formula	symmetry	case	measured	functional	remark	result
orthorhombic Cu2ZnGeTe2S2	Fmm2, orthorhombic	-	-	HSE06+D3	-	magnetization M 0.00 μB/atom
wurtzite-stannite Cu2ZnGeS4	-	-	band gap 2.1 eV (orthorhombic)	an optimally tuned hybrid with spin-orbit coupling	-	theoretical band gap 2.02 eV
V2Mo2O11	R-3m	(0001) surface	-	r²SCAN+U	perhaps lowered by a distortion	γ_surf 0.18 J m-2
Cr3Ni12Zn	P4/mmm	-	-	r²SCAN	-	ΔH_f -0.02 eV per atom
tetragonal MgPt5As	P4/mmm, tetragonal	-	-	r²SCAN	-	volume 15.9 Å3/atom
KMgP	P4/nmm	-	-	evGW0	-	theoretical band gap 3.15 eV
TiIrZn	P-3m1	(01-11) surface	-	r²SCAN	-	WF 3.77 eV
(1 0 0) cubic In3TeS3 surface	I-43m, cubic	-	-	r²SCAN	on (100), O next to In, H to Te	E_a(H2O(g) dissociative adsorption, r2SCAN) 0.65 eV
tetragonal Cu2GaBSe4	I-4, tetragonal	-	-	r²SCAN	-	lowest antisite pair formation energy 0.40 eV
orthorhombic La8Ir24ZnGa15	Cmm2, orthorhombic	-	-	r²SCAN	-	shear modulus μ 91 GPa; Young's modulus of elasticity 235 GPa
tetragonal Zn5Al2S8	I-4m2, tetragonal	iron at an interstitial site	-	the study of a defect in DD-RSH-CAM (with r²SCAN's lattice and size correction)	-	DD-RSH-CAM donor ionization energy 0.20 eV; distance of the deepest charge transition level from the closer band edge, calculated with DD-RSH-CAM 0.83 eV
Li4GaF7	P-1	-	-	r²SCAN+rVV10	-	shear modulus μ 33 GPa; Young's modulus of elasticity 82 GPa
tetragonal Pd3PtS4	P4_2/m, tetragonal	-	-	r²SCAN	-	shear modulus μ 40 GPa; Young's modulus of elasticity 110 GPa
Ti2VSi2	P4/mbm	-	-	r²SCAN	-	shear modulus μ 117 GPa; Young's modulus of elasticity 281 GPa
SrAl2Te2Se2	Cccm	-	-	r²SCAN+rVV10	-	shear modulus μ 18 GPa; Young's modulus of elasticity 46 GPa
(10-11) rhombohedral Y18Cu6TiSi5S42 surface	R3, rhombohedral	-	-	r²SCAN	-	γ_surf 0.75 J m-2
hexagonal Ru2B3	P6_3/mmc, hexagonal	-	-	LDA	-	shear modulus μ 197 GPa; Young's modulus of elasticity 495 GPa
tetragonal Ga2AlSb3	I-4m2, tetragonal	-	-	the study of doping limits (r²SCAN+rVV10, against HSE06's band edges)	-	n-type doping limit below the CBM -0.03 eV; p-type dopability limit above the valence band edge -0.70 eV; larger of the n-type and p-type doping limits -0.03 eV
monoclinic ZnHf6N3	P2_1/m, monoclinic	-	-	r²SCAN+rVV10	-	degree of elongation of the equilibrium particle shape 1.05; flatness of the equilibrium crystal shape 1.13; percentage area of the main crystallographic form in the equilibrium habit 17.3 %; weighted surface energy of the Wulff shape 2.23 J m-2; E_f of a 5 nm nanoparticle -0.986 eV per atom; ECS sphericity 0.94
orthorhombic La3VO6	Cmc2_1, orthorhombic	-	-	r²SCAN+U+rVV10	-	shear modulus μ 45 GPa; Young's modulus of elasticity 121 GPa
(0 1 0) MoAlB MAB phase surface	-	-	-	r²SCAN	-	γ_surf 1.96 J m-2
PtTe2	P-3m1	scheme: MBD-FI, parts: layers	-	HSE06 without dispersion (on r²SCAN+D4's structures)	-	exfoliation energy (HSE06, no vdW correction) 3.2 meV Å⁻²
orthorhombic HfTaN3	Pnma, orthorhombic	-	-	r²SCAN	with most of the surface rearranged	weighted surface energy of the Wulff shape 1.092 J m-2; percentage area of the main crystallographic form in the equilibrium habit 78 %; flatness of the equilibrium crystal shape 1.06; degree of elongation of the equilibrium particle shape 2.22; ECS sphericity 0.79; E_f of a 5 nm nanoparticle -1.358 eV per atom
orthorhombic CuSbS	Pnma, orthorhombic	-	-	the study of doping limits (r²SCAN, against HSE06's band edges)	-	n-type doping limit below the CBM -0.06 eV; p-type dopability limit above the valence band edge -0.79 eV; larger of the n-type and p-type doping limits -0.06 eV
tetragonal spinel Cu2GeO4	-	-	ordered moment 0.89 μB (for Cu, 2 K, neutron powder diffraction)	r²SCAN+U	-	largest atom-resolved magnetic moment 0.71 μB; spontaneous magnetization 0.00 T; energy of the lowest non-ferromagnetic order relative to the ferromagnetic state -13 meV per magnetic atom
orthorhombic Mn3Co3Ga2	Pmmm, orthorhombic	-	-	r²SCAN, from the Fermi surface	-	mean plasma frequency 3.95 eV
tetragonal LaCuAl3	I4mm, tetragonal	-	-	r²SCAN	-	ΔH_f -0.51 eV per atom
YBO3	Cmcm	(010) surface	-	r²SCAN	-	γ_surf 0.97 J m-2
(2 1 0) CuAu-I GaAlAs2 surface	-	-	-	r²SCAN+rVV10	-	γ_surf 1.13 J m-2
trigonal Pt3Bi4Te2	P31m, trigonal	-	-	r²SCAN+D4	-	ΔH_f -0.32 eV per atom
monoclinic NaCaTiTaO6	Pc, monoclinic	-	-	r²SCAN	-	magnetization M 0.00 μB/atom
(1 0 1) tetragonal Ta2OsB2 surface	P4/mnc, tetragonal	-	-	BEEF-vdW, on RPBE's structures	-	E_ads(H) from BEEF-vdW -0.65 eV